In experiments on TiMgO3 (R-3), the bulk modulus is 161 GPa (single crystal, high-pressure single-crystal X-ray diffraction). Calculations on ilmenite TiMgO$_3$ with revPBE+D3, under hydrostatic pressure yield a B$_0$ of 168 GPa. Measurements on MgCaSi2O6 (C2/c) find a bulk modulus of 114 GPa (298 K, adiabatic). With r²SCAN, Reuss's bound, as under hydrostatic pressure, we obtain for diopside (MgCaSi$_2$O$_6$) a B$_0$ of 113 GPa. When CaMgC2O6 (R-3) is measured, the bulk modulus is 94.9 GPa (dolomite, isotropic polycrystal average). Calculations on dolomite (CaMgC$_2$O$_6$) with r²SCAN, Reuss's bound, as under hydrostatic pressure yield a B$_0$ of 96 GPa. Measurements on B4C (R-3m) find a bulk modulus of 253.7 GPa (298 K). Calculations on B$_4$C (space group Cm) with revPBE yield a B$_0$ of 231 GPa.